Calculations on CdCl2-type zinc bromide with r²SCAN yield a volumetric mass density of 4.71 g cm⁻³, a decomposition energy ΔEd (compound minus competing phases) of 66 meV atom⁻¹ and a cohesive energy per atom of 2.36 eV per atom. Experimentally, it has a cohesive energy of 162.6 kcal/mol (CdCl2 type). Experimentally, ZnBr2 (I41/acd) has a density of 4.219 g/cm³ (277 K).
With r2SCAN+U+rVV10, we obtain for V8O7F2 (R-3m) an enthalpy of formation of -2.1 eV per atom.
With r²SCAN, we obtain for MnP-type iron monophosphide an average volume per atom of 11 A^3/atom. When it is measured, the volume is 11.80 Å³/atom (diffraction).
With HSE06, we obtain for Mg2NbN3 (Cmc21) a calculated band gap of 3.9 eV.
With r²SCAN, we obtain for LaBiIrO6 (Pc) an enthalpy of formation of -1.8 eV per atom.
Calculations on Mn5IrSn2 (P4/mmm) with r²SCAN yield a volumetric mass density of 8.94 g cm⁻³, a decomposition energy ΔEd (compound minus competing phases) of 31 meV atom⁻¹, a cohesive energy per atom of 3.90 eV per atom and a DOS(EF) of 0.34 per eV per atom.
With r2SCAN+rVV10, we obtain for RaCd2P2 (I4/mmm) a volumetric mass density of 6.72 g cm⁻³, a decomposition energy ΔEd (compound minus competing phases) of 27 meV atom⁻¹ and a cohesive energy per atom of 2.94 eV per atom.
Calculations on MgCo5Al4 (C2/m) with r²SCAN yield a calculated band gap of 0.0 eV.
Calculations on vanadium monoboride (Pnma) with PBE yield an average volume per atom of 9 A^3/atom. In experiments on VB (Cmcm), the volume is 9.16 Å³/atom (295 K, diffraction).
Calculations on Pd2SeSCl2 (Cm) with r2SCAN+rVV10 yield an enthalpy of formation of -0.5 eV per atom.
With PBE, we obtain for Ca2MnP2 (Ibam) a volumetric mass density of 3.01 g cm⁻³, a decomposition energy ΔEd (compound minus competing phases) of -1 meV atom⁻¹ and a cohesive energy per atom of 3.90 eV per atom.
With r²SCAN, we obtain for GeI2 (P41212) an average volume per atom of 39 A^3/atom. As measured, GeI2 (P-6m2) has a volume of 32.94 Å³/atom (diffraction).